Calculated properties

r2SCAN+SOC run on LaYPtPd in Amm2 finished: average DOS within approximately ±0.2 eV of the Fermi level = 0.658 states/eV per atom, Fermi-surface average of v_F = 4.533 10⁵ m/s
r²SCAN run on ZrW2SSe5 in P3m1 finished: average DOS within approximately ±0.2 eV of the Fermi level = 0.315 states/eV per atom
r²SCAN run on MnGaAl in P42/mmc finished: average DOS within approximately ±0.2 eV of the Fermi level = 0.399 states/eV per atom, spin polarisation in the vicinity of the Fermi level = -11.89 %, maximum site-projected spin moment = 2.390 μB
vdW-DF-C09 run on LaAl2Sb in P4/mmm finished: average DOS within approximately ±0.2 eV of the Fermi level = 0.488 states/eV per atom
HSE06 run on Zr5Al in Cmmm finished: average DOS within approximately ±0.2 eV of the Fermi level = 0.849 states/eV per atom, G_VRH = 43.21 GPa, E_VRH = 113.2 GPa, Poisson's ratio (Voigt–Reuss–Hill average) = 0.309, polycrystalline longitudinal sound velocity = 5.053 km s⁻¹, polycrystalline transverse sound velocity = 2.654 km s⁻¹
MS-B86bl run on TiAgZnGa in Pmmm finished: average DOS within approximately ±0.2 eV of the Fermi level = 0.575 states/eV per atom, Fermi-surface average of v_F = 4.334 10⁵ m/s
r2SCAN+D3(BJ) run on Al2Ge in P63/mmc finished: average DOS within approximately ±0.2 eV of the Fermi level = 0.176 states/eV per atom
LDA run on Si2Se3S in Fmm2 finished: average DOS within approximately ±0.2 eV of the Fermi level = 0.330 states/eV per atom
rSCAN run on Al3Zr (zirconium trialuminide) in P4/mmm finished: average DOS within approximately ±0.2 eV of the Fermi level = 0.671 states/eV per atom
PBEsol run on GdPd2In in Fm-3m, +2% biaxial strain in the (001) plane, other dimensions held finished: average DOS within approximately ±0.2 eV of the Fermi level = 0.581 states/eV per atom, Fermi-surface average of v_F = 6.120 10⁵ m/s, spin polarisation in the vicinity of the Fermi level = -1.98 %, maximum site-projected spin moment = 7.000 μB, strain energy = 11.01 meV/atom, average in-plane stress (tensile positive) = 4.415 GPa
mBEEF run on Sc2RuIn in P4/mmm, at 3 GPa finished: average DOS within approximately ±0.2 eV of the Fermi level = 0.346 states/eV per atom, Fermi-surface average of v_F = 5.706 10⁵ m/s
r²SCAN run on LaNiRuSi2 in I-4m2 finished: average DOS within approximately ±0.2 eV of the Fermi level = 0.491 states/eV per atom, direction-averaged Drude plasma frequency = 4.079 eV, in-plane Drude plasma frequency = 3.428 eV, Drude plasma energy ħω_p along the c axis = 5.139 eV, ρ_0λ averaged over transport directions = 15.43 10⁻¹⁶ Ω m², in-plane ρ_0 × λ (⊥ c) = 20.38 10⁻¹⁶ Ω m²
LDA (VWN) run on LiMgLaPd2 in I-4m2 finished: average DOS within approximately ±0.2 eV of the Fermi level = 0.488 states/eV per atom
WC run on B20 manganese monogermanide, at 15 GPa finished: average DOS within approximately ±0.2 eV of the Fermi level = 0.899 states/eV per atom, spin polarisation in the vicinity of the Fermi level = -12.40 %, maximum site-projected spin moment = 1.212 μB; vs experiment: MnGe (B20 cubic, P213) at ambient pressure: ordered moment = 1.83 μB (for Mn, 10 K, neutron powder diffraction)
HISS run on Ti2C in Cmcm finished: average DOS within approximately ±0.2 eV of the Fermi level = 0.295 states/eV per atom
HSE06 run on WCu2Ni in I4/mmm finished: average DOS within approximately ±0.2 eV of the Fermi level = 0.431 states/eV per atom, Fermi-surface average of v_F = 3.682 10⁵ m/s